First-principles data

* KBaMnO3 (space group Cmce): PBE+U energy of formation -2.2 eV per atom
* ordered Zr₀.₂₅Ti₀.₇₅Si (space group Cmc2₁): MACE-MPA-0 (machine-learned potential) energy of formation -0.8 eV per atom
* CaAl₂ (space group P6/mmm), P-3m1 before relaxation: r2SCAN energy of formation -0.3 eV per atom [measured: CaAl2 (Fd-3m): formation enthalpy -100 kJ/mol]
* columbite-type stannic oxide, +2% biaxial strain parallel to (010): HSE06@PBE theoretical smallest direct gap 2.660 eV [measured: SnO2 (Pbcn): band gap 3.74 eV (film, optical transmission)]
* Cu₃Au₃Sn₂ (space group P-6m2), +1.6% biaxial strain parallel to (10-10): PW91 theoretical band gap 0.0 eV
* Ti₂MoS₄Se₂, sheet: r2SCAN (remark: doubtful) ionization potential 6.3 eV
* FeIn₂S₄ (iron thioindate) (space group Fd-3m), ferromagnetic: PBEsol density of states within about 0.4 eV of the Fermi level 0.380 states/eV per atom, spin polarisation near the Fermi level -91.34 %, largest spin moment on one atom 3.054 μB
* Co₂FeSi (space group Fm-3m): PBE (remark: without LO-TO splitting) top optical phonon 313 cm⁻¹